First-principles data

| crystal | space group | system | functional | theoretical lowest direct band-gap energy E_dir [eV] | measured |
|---|---|---|---|---|---|
| AgCuTa₂O₆ (silver copper tantalum oxide) | #155 | +1% strain along [0001], no Poisson relaxation | optB86b-vdW | 0.811 | - |
| LuGa₃O₆ (lutetium gallium oxide) | #8 | - | WC | 2.075 | - |
| CsCu₂I₃ (cesium copper iodide) | #63 | - | HSEsol | 3.334 | - |
| Pt₄Tl₂Bi₃I₃ (platinum thallium bismuth iodide) | - | free-standing 2D crystal | HSE06@PBE | 1.786 | - |
| SrSnBr4 | P4/nmm | - | GW (G0W0@PBE) | 4.079 | - |
| Al2SeS | - | sheet | PBEsol | 2.625 | - |
| H₂LiN | #113 | - | PBE+D3 | 3.941 | - |
| Na₂SeO₄ (sodium selenate) | #70 | constrained to the Na₂SO₄ lattice | PBE0@PBE | 6.388 | - |
| LaLuO₃ (lanthanum lutetium oxide) | #156 | constrained to the YLuO₃ lattice | B3LYP | 6.383 | unstrained LaLuO3 (perovskite, Pnma): optical gap 5.6 eV |
| AgBiCl₄ (silver bismuth chloride) | - | free-standing 2D crystal, constrained to the NaBiCl₄ lattice | HSE06@PBE | 3.057 | - |
| SiO2 | P6222 | - | B3LYP | 7.760 | SiO2 (P42/mnm): optical gap 8.75 eV (single crystal, 290 K, optical absorption threshold) |
| La₂O₃ (lanthanum oxide) | #191 | starting from the P321 structure | r2SCANh+D4 | 3.159 | La2O3 (C-form, Ia-3): optical gap 5.6 eV (film, onset of strong absorption, UV absorption edge) |